[evGW0@r2SCAN] monoclinic AgCNS: computed smallest valence-to-conduction band gap at the same k-point = 4.195 eV
[r2SCAN] Al4Te3O3 (#8): computed smallest valence-to-conduction band gap at the same k-point = 2.206 eV
[HSE06] wurtzite-stannite Cu2CdGeS4 (Pmn21), +0.8% uniaxial strain along [001]: computed smallest valence-to-conduction band gap at the same k-point = 1.767 eV, strain-induced change in total energy = 0.357 meV per atom, tension-positive uniaxial stress = 0.890 GPa; vs measured: unstrained Cu2CdGeS4 (orthorhombic wurtzite-like, Pmn21): band gap 2.05 eV (quoted from earlier experiment)
[DD-RSH-CAM] rock-salt YN (Fm-3m), +0.75% uniaxial strain along [001]: computed smallest valence-to-conduction band gap at the same k-point = 1.552 eV; vs measured: unstrained YN (Fm-3m): smallest direct gap 1.45 eV (powder, optical absorption edge)
[r2SCAN+D4+SOC] C18H12P4 (#2): computed smallest valence-to-conduction band gap at the same k-point = 0.908 eV
[DD-r2SCANH] B2 CsBr, -2.4% biaxial strain in the (110) plane: computed smallest valence-to-conduction band gap at the same k-point = 7.156 eV; vs measured: unstrained CsBr (Pm-3m): band gap 7.3 eV
[HSE06] CsScO2 (R-3m): computed smallest valence-to-conduction band gap at the same k-point = 4.129 eV
[r2SCAN] ordered Ge0.5Si0.5O2 (#43), +1.5% uniaxial strain along [001]: computed smallest valence-to-conduction band gap at the same k-point = 5.107 eV